Computed values

L12 Pd3Sn [Pm-3m] was studied in RPBE, where its average volume per atom equals 16.9 A^3/atom. As measured, Pd3Sn (Pm-3m) has a volume of 15.61 Å³/atom (diffraction).

MgZn3O4 [P3m1] was studied in hybrid DFT (HSE06), where its calculated largest spacing between adjacent energy levels near the Fermi level equals 2.913 eV and its calculated HOMO-LUMO gap equals 2.913 eV. Experiment gives Mg0.25Zn0.75O (alloy, wurtzite, P63mc) a band gap of 3.8 eV (film, 300 K, optical absorption).

Within SevenNet-l3i5 (machine-learned potential), the tetragonal CaC2 (110) surface (8.1 Å thin film) is found to have a surface energy of 0.34 J/m^2.

Neutral interstitial Re in ReMo2TaS8 [Pmm2, No. 25] (24-atom supercell, referenced to the pure elements) was studied in DFT (LDA) (remark: doubtful: it includes the strain energy of another functional's geometry), where its defect formation enthalpy ΔHf equals 3.83 eV.

Within DFT-PBE, the In2PAs (11-20) surface [P3m1, No. 156] (10.7 Å thin film) is found to have a valence band maximum below the vacuum level of 5.13 eV.

Si replacing Bi (site 1 of 3) in V3Bi3N8 [Pm, No. 6] (site fraction 1/6) was studied in DFT (LDA), where its calculated largest spacing between adjacent energy levels near the Fermi level equals 0.447 eV and its calculated HOMO-LUMO gap equals 0.000 eV.

Zr replacing Ta (site 1 of 2) in VNbTa4C4 [C2/m, No. 12] (12.5% Zr-doped) was studied in DFT (r2SCAN), where its lattice parameter a equals 14.89 Å, its b-axis length equals 3.138 Å, its unit-cell edge length c equals 5.431 Å, its average nearest-neighbor distance at the 3-coordinate dopant site equals 2.253 Å and its change in cell volume per atom equals 1.545 %.

Within GFN1-xTB (tight binding), Ti6ZrHfN8 [P2/m, No. 10] is found to have a Voigt–Reuss–Hill shear modulus of 116.3 GPa, a VRH-averaged elastic modulus E of 298.4 GPa, a highest zone-center phonon frequency of the computed cell of 480.7 1/cm, an energy relative to the composition-weighted average of ZrTi3N4 and HfTi3N4 in their R-3m forms of 5.089 meV atom⁻¹, a Poisson's ratio νH in the Hill approximation of 0.282 and a polycrystalline longitudinal sound velocity of 7.216 km/s.